DFT results

1. Li5Zr2 (R-3m): PET-OMat-S (machine-learned potential) bulk elastic modulus 27 GPa
2. Pt3Au (Pm-3m): DFT-PBEsol bulk elastic modulus 258 GPa
3. HfTi2CN2 (P3m1): DFT-PBEsol bulk elastic modulus 276 GPa
4. w-BN (P63mc), at 16 GPa: PET-OMAD-S (machine-learned potential) bulk elastic modulus 435 GPa; vs lab value: BN (wurtzite, P63mc) at ambient pressure: bulk modulus 390 GPa (angle-dispersive XRD)
5. hexagonal diamond Si (P63/mmc), +3% biaxial strain parallel to (0001): DFT-PBEsol bulk elastic modulus 75 GPa; vs lab value: unstrained Si (diamond, Fd-3m): bulk modulus 99 GPa
6. WSiN2 (P3m1): PET-OMAD-S (machine-learned potential) bulk elastic modulus 273 GPa
7. TiRhAl2 (P-6m2): PET-MAD-S 1.6 (machine-learned potential) bulk elastic modulus 125 GPa
8. alpha-Zr2N2S: DFT-PBEsol bulk elastic modulus 170 GPa
9. WIr2Ag (P4/mmm): DFT-r2SCAN bulk elastic modulus 231 GPa
10. antifluorite Li2Se (Fm-3m): vdW-DF-C09 bulk elastic modulus 30 GPa
11. AlB2-type NbB2 (P6/mmm): PET-OMAD-S (machine-learned potential) bulk elastic modulus 253 GPa
12. InN, +2.4% uniaxial deformation along [11-20]: DFT-PBEsol bulk elastic modulus 130 GPa; vs lab value: unstrained InN (P63mc): bulk modulus 125.5 GPa (powder, x-ray diffraction in a diamond-anvil cell)
13. AlNbC2 (P-6m2): PET-OMAD-S (machine-learned potential) bulk elastic modulus 219 GPa
14. α-Sc: DFT-PBEsol bulk elastic modulus 57 GPa; vs lab value: bulk modulus 56.7 GPa (α, hcp, 300 K)
15. B2NP (Amm2), -3% uniaxial strain along [100]: PBE+D3(BJ) bulk elastic modulus 168 GPa
16. vacancy-ordered double perovskite Rb2PtCl6: DFT-r2SCAN bulk elastic modulus 16 GPa